Calculated properties

zinc blende gallium antimonide
functional: PBE
hardness (Vickers, empirical estimate): 4.266 GPa
polycrystalline P-wave velocity: 3.948 km/s
aggregate shear-wave velocity VS: 2.311 km/s
θD from the mean sound velocity: 245.4 K
experiment: Knoop hardness = 4.41 GPa, longitudinal speed of sound = 4.3 km/s, transverse speed of sound = 2.52 km/s, Debye temperature = 266 K